Computed values

r²SCAN predicts that LuMoO3 (space group P-1) has a density of 8.58 g/cm3, a signed distance to the hull of all other phases (positive above) of 117 meV per atom and a cohesive energy Ec of 6.48 eV/atom.
r²SCAN predicts that tetragonal CuAuCdO (space group P4/nmm) has an E_form of -0.62 eV/atom.
HSE06+D3 predicts that trigonal Tl₆SeS₂ (space group P31m) has an E_form of -0.36 eV/atom.
r²SCAN+rVV10 predicts that Nb2SiO7 (space group Cmcm) (no spin) has a computed band gap of 2.66 eV.
r²SCAN+U predicts that monoclinic MgPdV₂O₆ (space group C2/m) has an average volume per atom of 11.8 Å3/atom.
Experimentally, ZnO (P63mc) has a cohesive energy of 728.18 kJ/mol (enthalpy of atomisation at 298.15 K). Experimentally, ZnO (zincite, P63mc) has a density of 5.6 g/cm³ (synthetic). r²SCAN predicts that SOD-ZnO has a density of 4.67 g/cm3 and a cohesive energy Ec of 3.69 eV/atom.
In experiments on NaAlH4 (I41/a), the volume is 11.92 Å³/atom (diffraction). r²SCAN predicts that tetragonal NaAlH₄ has an average volume per atom of 11.3 Å3/atom.
r²SCAN gives hexagonal Ti₉PbSi₂C₆ (space group P6₃/mcm) a rigidity modulus of 127.6 GPa and a Young's modulus of elasticity of 310 GPa.